DFT results

When cubic strontium fluoride (structure from r2SCAN relaxation) is calculated with B3LYP, the calculated bandgap energy is 9.26 eV.

When BaSn2S5 (Pccn) is calculated with rVV10, the volume is 26.1 Å3/atom. Measurements on it find a volume of 25.21 Å³/atom (293 K, diffraction).